Relaxed structures from a DFT study of Ru on Ge's site in Ge (Fd-3m)

They can include metastable forms and reference structures, such as a clean host or a free molecule. Learned potentials proposed many of the starting structures, and made any amorphous part.

A periodic cell (Ge53Ru, charge -3, atomic moments summing to 0.7 μB), relaxed in r2SCAN with forces of up to 0.11 eV/Å left:
54
Lattice="8.5147 -8.5147 0 8.5147 0 8.5147 0 -8.5147 8.5147" pbc="T T T"
Ge 8.006 -6.594 1.903
Ge 1.926 -0.501 1.903
Ge 4.969 -3.545 2.05
Ge 9.276 -10.57 3.463
Ge 6.457 -7.753 3.465
Ge 3.57 -4.943 3.538
Ge 7.807 -9.223 4.897
Ge 4.996 -6.39 4.912
Ge 10.649 -6.379 4.905
Ge 7.819 -3.565 4.92
Ge 2.118 -3.523 4.916
Ge 4.943 -0.701 4.916
Ge 9.325 -13.46 6.433
Ge 12.068 -10.651 6.371
Ge 6.413 -10.618 6.372
Ge 9.226 -7.803 6.355
Ge 3.581 -7.705 6.423
Ge 6.381 -4.96 6.371
Ge 7.821 -12.057 7.785
Ge 4.975 -9.209 7.783
Ge 10.643 -9.226 7.792
Ge 7.804 -6.385 7.793
Ge 13.477 -6.394 7.784
Ge 4.965 -3.55 7.789
Ge 10.632 -3.547 7.785
Ge 2.227 -6.309 7.938
Ge 7.711 -0.777 7.979
Ru 9.228 -16.314 8.876
Ge 6.442 -13.537 9.207
Ge 3.494 -10.585 9.207
Ge 9.232 -10.642 9.244
Ge 6.388 -7.796 9.244
Ge 12.062 -7.81 9.239
Ge 9.219 -4.966 9.24
Ge 12.136 -13.409 9.255
Ge 14.821 -10.721 9.259
Ge 10.659 -12.056 10.676
Ge 7.815 -9.214 10.669
Ge 13.475 -9.238 10.675
Ge 4.972 -6.37 10.677
Ge 10.634 -6.395 10.667
Ge 7.79 -3.554 10.675
Ge 11.99 -16.367 11.987
Ge 9.177 -13.554 11.985
Ge 14.934 -13.514 12.132
Ge 6.365 -10.666 12.055
Ge 12.031 -10.611 12.131
Ge 9.225 -7.804 12.142
Ge 13.485 -12.06 13.49
Ge 10.628 -9.205 13.601
Ge 7.823 -6.404 13.603
Ge 12.044 -13.496 14.892
Ge 14.874 -16.414 14.95
Ge 9.128 -10.653 14.959

A periodic cell (Ge53Ru, charge -4), relaxed in r2SCAN with forces of up to 0.13 eV/Å left:
54
Lattice="8.5147 -8.5147 0 8.5147 0 8.5147 0 -8.5147 8.5147" pbc="T T T"
Ge 8.019 -6.615 1.87
Ge 1.908 -0.485 1.87
Ge 4.961 -3.554 2.04
Ge 9.277 -10.56 3.446
Ge 6.463 -7.752 3.451
Ge 3.563 -4.95 3.542
Ge 7.802 -9.227 4.877
Ge 4.991 -6.403 4.907
Ge 10.646 -6.383 4.886
Ge 7.814 -3.584 4.911
Ge 2.106 -3.524 4.906
Ge 4.931 -0.707 4.909
Ge 9.22 -7.808 6.346
Ge 9.334 -13.458 6.437
Ge 12.063 -10.666 6.377
Ge 6.409 -10.623 6.359
Ge 3.578 -7.697 6.434
Ge 6.364 -4.966 6.379
Ge 7.815 -12.061 7.783
Ge 4.972 -9.216 7.781
Ge 10.635 -9.234 7.79
Ge 7.796 -6.392 7.792
Ge 13.467 -6.403 7.779
Ge 4.955 -3.558 7.804
Ge 10.626 -3.555 7.78
Ge 2.218 -6.31 7.924
Ge 7.698 -0.796 7.964
Ru 9.219 -16.324 8.827
Ge 6.437 -13.549 9.205
Ge 3.483 -10.59 9.206
Ge 9.223 -10.648 9.249
Ge 12.053 -7.819 9.241
Ge 9.213 -4.974 9.242
Ge 12.119 -13.426 9.266
Ge 14.815 -10.728 9.272
Ge 6.381 -7.805 9.25
Ge 10.652 -12.061 10.685
Ge 7.804 -9.225 10.685
Ge 13.472 -9.245 10.682
Ge 4.968 -6.376 10.686
Ge 10.622 -6.408 10.678
Ge 7.785 -3.558 10.682
Ge 11.97 -16.383 11.978
Ge 9.161 -13.578 11.976
Ge 14.938 -13.53 12.14
Ge 6.348 -10.686 12.066
Ge 12.014 -10.608 12.14
Ge 9.214 -7.815 12.166
Ge 13.48 -12.064 13.469
Ge 10.612 -9.204 13.633
Ge 7.824 -6.42 13.635
Ge 12.037 -13.504 14.881
Ge 14.857 -16.441 14.961
Ge 9.102 -10.675 14.965

A periodic cell (Ge53Ru, charge -3, net moment 1 μB), relaxed in HSE06:
54
Lattice="8.5147 -8.5147 0 8.5147 0 8.5147 0 -8.5147 8.5147" pbc="T T T"
Ge 8.019 -6.609 1.906
Ge 1.912 -0.486 1.907
Ge 4.968 -3.546 2.047
Ge 9.29 -10.56 3.468
Ge 6.464 -7.739 3.47
Ge 3.57 -4.942 3.546
Ge 7.801 -9.228 4.896
Ge 4.991 -6.4 4.918
Ge 10.653 -6.376 4.905
Ge 7.829 -3.563 4.922
Ge 2.108 -3.527 4.919
Ge 4.948 -0.69 4.92
Ge 9.225 -7.804 6.347
Ge 9.326 -13.472 6.432
Ge 12.069 -10.652 6.365
Ge 6.411 -10.623 6.383
Ge 3.569 -7.705 6.426
Ge 6.379 -4.958 6.365
Ge 7.823 -12.07 7.787
Ge 4.964 -9.21 7.784
Ge 10.644 -9.222 7.788
Ge 7.807 -6.385 7.788
Ge 13.486 -6.396 7.784
Ge 4.963 -3.551 7.791
Ge 10.629 -3.537 7.787
Ge 2.223 -6.311 7.937
Ge 7.72 -0.772 7.976
Ru 9.231 -16.312 8.864
Ge 6.453 -13.55 9.222
Ge 3.48 -10.573 9.223
Ge 9.234 -10.645 9.243
Ge 6.383 -7.795 9.242
Ge 12.069 -7.813 9.243
Ge 9.216 -4.96 9.243
Ge 12.132 -13.413 9.253
Ge 14.826 -10.717 9.252
Ge 10.65 -12.071 10.678
Ge 7.811 -9.216 10.665
Ge 13.493 -9.232 10.678
Ge 4.959 -6.379 10.679
Ge 10.637 -6.392 10.664
Ge 7.798 -3.536 10.678
Ge 11.983 -16.379 11.99
Ge 9.165 -13.564 11.987
Ge 14.931 -13.509 12.115
Ge 6.364 -10.667 12.062
Ge 12.034 -10.614 12.114
Ge 9.225 -7.804 12.134
Ge 13.484 -12.06 13.488
Ge 10.633 -9.21 13.59
Ge 7.817 -6.399 13.59
Ge 12.045 -13.494 14.901
Ge 14.887 -16.416 14.952
Ge 9.126 -10.643 14.958

A periodic cell (Ge53Ru, charge -2), relaxed in HSE06:
54
Lattice="8.5147 -8.5147 0 8.5147 0 8.5147 0 -8.5147 8.5147" pbc="T T T"
Ge 7.975 -6.58 1.932
Ge 1.943 -0.53 1.931
Ge 4.969 -3.545 2.084
Ge 9.264 -10.585 3.483
Ge 6.439 -7.764 3.485
Ge 3.561 -4.952 3.546
Ge 7.798 -9.23 4.919
Ge 4.988 -6.394 4.93
Ge 10.649 -6.381 4.926
Ge 7.825 -3.552 4.948
Ge 2.115 -3.531 4.934
Ge 4.956 -0.694 4.943
Ge 9.301 -13.48 6.434
Ge 6.401 -10.633 6.385
Ge 12.059 -10.642 6.371
Ge 9.222 -7.807 6.362
Ge 3.565 -7.73 6.426
Ge 6.39 -4.968 6.371
Ge 7.813 -12.069 7.792
Ge 4.966 -9.221 7.789
Ge 10.639 -9.222 7.797
Ge 7.808 -6.39 7.797
Ge 13.482 -6.385 7.789
Ge 4.96 -3.555 7.773
Ge 10.639 -3.541 7.792
Ge 2.239 -6.301 7.957
Ge 7.712 -0.777 8.033
Ru 9.236 -16.305 8.911
Ge 6.433 -13.531 9.223
Ge 3.5 -10.594 9.223
Ge 9.228 -10.648 9.239
Ge 6.383 -7.803 9.238
Ge 12.066 -7.808 9.236
Ge 9.22 -4.962 9.236
Ge 12.148 -13.398 9.263
Ge 14.802 -10.739 9.263
Ge 10.65 -12.06 10.671
Ge 7.811 -9.219 10.656
Ge 13.474 -9.234 10.67
Ge 4.973 -6.38 10.671
Ge 10.638 -6.391 10.653
Ge 7.796 -3.553 10.67
Ge 12.006 -16.358 12.003
Ge 9.186 -13.542 12.002
Ge 14.924 -13.505 12.116
Ge 6.376 -10.655 12.066
Ge 12.037 -10.621 12.116
Ge 9.226 -7.804 12.111
Ge 13.482 -12.063 13.49
Ge 10.633 -9.207 13.564
Ge 7.82 -6.398 13.563
Ge 12.048 -13.491 14.899
Ge 14.906 -16.384 14.963
Ge 9.159 -10.622 14.972

A periodic cell (Ge53Ru, charge -3, net moment 1 μB), relaxed in DD-RSH-CAM with forces of up to 0.12 eV/Å left:
54
Lattice="8.5147 -8.5147 0 8.5147 0 8.5147 0 -8.5147 8.5147" pbc="T T T"
Ge 8.026 -6.616 1.891
Ge 1.905 -0.479 1.891
Ge 4.967 -3.546 2.047
Ge 9.295 -10.554 3.461
Ge 6.471 -7.734 3.464
Ge 3.57 -4.943 3.548
Ge 7.801 -9.228 4.891
Ge 4.992 -6.403 4.915
Ge 10.653 -6.376 4.902
Ge 7.832 -3.563 4.92
Ge 2.105 -3.526 4.917
Ge 4.947 -0.688 4.918
Ge 9.225 -7.804 6.345
Ge 9.331 -13.475 6.436
Ge 12.068 -10.651 6.363
Ge 6.411 -10.622 6.381
Ge 3.567 -7.7 6.43
Ge 6.38 -4.959 6.364
Ge 7.823 -12.071 7.787
Ge 4.963 -9.21 7.784
Ge 10.644 -9.222 7.787
Ge 7.807 -6.385 7.787
Ge 13.488 -6.397 7.784
Ge 4.963 -3.551 7.788
Ge 10.628 -3.535 7.787
Ge 2.225 -6.309 7.946
Ge 7.718 -0.773 7.988
Ru 9.232 -16.311 8.847
Ge 6.456 -13.552 9.225
Ge 3.478 -10.57 9.226
Ge 9.234 -10.646 9.244
Ge 6.382 -7.795 9.243
Ge 12.07 -7.814 9.243
Ge 9.215 -4.959 9.244
Ge 12.136 -13.409 9.261
Ge 14.822 -10.722 9.259
Ge 10.647 -12.071 10.683
Ge 7.812 -9.215 10.666
Ge 13.493 -9.23 10.682
Ge 4.958 -6.381 10.684
Ge 10.636 -6.394 10.664
Ge 7.801 -3.535 10.683
Ge 11.975 -16.384 11.985
Ge 9.159 -13.572 11.982
Ge 14.934 -13.513 12.117
Ge 6.364 -10.666 12.063
Ge 12.031 -10.611 12.117
Ge 9.225 -7.804 12.138
Ge 13.485 -12.06 13.485
Ge 10.631 -9.208 13.597
Ge 7.819 -6.401 13.598
Ge 12.045 -13.493 14.9
Ge 14.89 -16.422 14.956
Ge 9.12 -10.639 14.963
